DFT results

monoclinic Ag3SbSe2S2 in C2, monoclinic; r²SCAN+rVV10; average volume per atom 24.3 Å³ per atom
MnRhAs in P-62m; r²SCAN; average volume per atom 15.0 Å³ per atom [experiment: volume 15.02 Å³/atom (diffraction)]